PBE0@PBE gives AgLuO2 (R-3m) a computed bandgap of 3.00 eV.

PBEsol gives SnSiC2 (P3m1) (+2.4% biaxial (0001) strain at constant perpendicular cell length) a computed bandgap of 1.05 eV.

HSE06 predicts that Ga3PAs2 (Imm2) has a computed bandgap of 1.89 eV.

Experiment gives SiC (P63mc) a band gap of 3.28 eV (4H, 300 K). HSE06@PBE gives 4H-SiC a computed bandgap of 3.17 eV.

r2SCAN predicts that Pb2BiTaO6 (P4/mmm) (in the Ba2BiTaO6 lattice) has a computed bandgap of 0.00 eV.

optB88-vdW predicts that La2LuAlO6 (C2/m) (-3.6% uniaxial deformation along [010], cell otherwise fixed) has a computed bandgap of 3.81 eV.

As measured, PbSe (Fm-3m) has a band gap of 0.27 eV (powder, diffuse reflectance). rev-vdW-DF2 gives rock-salt PbSe (Fm-3m) a computed bandgap of 0.34 eV.

PBEsol predicts that PbSiO3 (Pm-3m) (under +2.25% shear between [001] and [110]) has a computed bandgap of 1.49 eV.

LDA gives PtCoAl4 (I422) a computed bandgap of 0.00 eV.

PBE0@PBE gives sodalite-type Cd4Al6O12S a computed bandgap of 4.99 eV.

GW (G₀W₀@PBE) predicts that AgCuO (Cmme) has a computed bandgap of 0.78 eV.

HSE06 gives SrCaSn2O6 (Fm-3m) (under an applied pressure of 7.5 GPa) a computed bandgap of 4.02 eV.

PBE predicts that RuPdSi2 (P21) (on the lattice of CoPdSi2) has a computed bandgap of 0.00 eV.

PBE gives Al2PAs (R3m) (-3% biaxial (0001) strain at constant perpendicular cell length) a computed bandgap of 1.07 eV.

In experiments on unstrained GeO2 (rutile, P42/mnm), the band gap is 4.68 eV. PBE0@PBE gives alpha-cristobalite GeO2 (P41212) (-0.5% uniaxial strain along [110]) a computed bandgap of 6.08 eV.

r2SCAN gives CaCu5-type LaCo5 (P6/mmm) (under an applied pressure of 12 GPa) a computed bandgap of 0.00 eV.